LDA+U predicts that rutile-type cobalt difluoride has a largest spin moment on one atom of 2.764 μB. Measurements on it find an ordered moment of 2.57 μB (rutile, powder, for Co, neutron diffraction).
GGA-PBEsol predicts that goethite (HFeO<sub>2</sub>) (No. 62) has a largest spin moment on one atom of 3.564 μB. As measured, HFeO2 (Pnma) has an ordered moment of 4 μB (α (goethite), for Fe).
PBE+D3(BJ) gives a two-dimensional structure of VSnSe<sub>4</sub> (No. 10) (2-layer stack) (remark: doubtful) a largest spin moment on one atom of 1.012 μB.
r²SCAN gives CsRbNi<sub>2</sub>Cl<sub>6</sub> (No. 187) a largest spin moment on one atom of 1.599 μB.
GGA-PBEsol predicts that cobalt incorporated on the chromium sublattice in chromium trifluoride (CrF<sub>3</sub>) (No. 167) (substitution level 1/8) has a largest spin moment on one atom of 2.365 μB.
GGA-PBE gives a sheet of Cr3CoS4Br4 a largest spin moment on one atom of 2.682 μB and an energy of mixing from CrSBr and CoSBr as such sheets of 25.72 meV/atom.
GGA-PBEsol predicts that the (001) surface of chromium difluoride (CrF<sub>2</sub>) (No. 14) (9.4-Å-thick slab) has a largest spin moment on one atom of 3.079 μB.
rev-vdW-DF2 predicts that a sheet of molysite (FeCl3) (R-3) (3 layers) (remark: not the ground state) has a largest spin moment on one atom of 3.840 μB.
r²SCAN predicts that a neutral interstitial hydrogen atom in KMgP (No. 67) (-4.5% biaxial epitaxial strain on (110) (ordered-phase indexing), 24-atom simulation cell) has a largest spin moment on one atom of 0.164 μB.
GGA-PBE predicts that a neutral aluminum vacancy defect in Ga<sub>2</sub>AlN<sub>3</sub> (No. 186) (supercell size: 48 atoms) has a largest spin moment on one atom of 0.518 μB.
GGA-PBE gives RuNbO4 (F222) a largest spin moment on one atom of 0.265 μB.
GGA-PBEsol predicts that rhombohedral BiFeO3 (R3c) has a largest spin moment on one atom of 3.610 μB. In the lab, BiFeO3 (R3c) shows an ordered moment of 3.75 μB (R3c, for Fe).
GGA-PBEsol predicts that cobalt incorporated on the gallium sublattice (site 2 of 2) in defect chalcopyrite zinc gallium sulfide (substitution level 1/10) has a largest spin moment on one atom of 2.285 μB.
DFT-LDA predicts that MnZn<sub>4</sub>Se<sub>5</sub> (No. 8) has a largest spin moment on one atom of 4.720 μB.
DFT-LDA gives a neutral aluminum vacancy defect in ScAlN<sub>2</sub> (No. 123) (supercell size: 32 atoms) a largest spin moment on one atom of 0.075 μB.
r2SCAN+rVV10 predicts that molybdenum incorporated on the tantalum sublattice in Li<sub>2</sub>TaNbO<sub>6</sub> (No. 146) (substitution level 1/4) has a largest spin moment on one atom of 0.702 μB.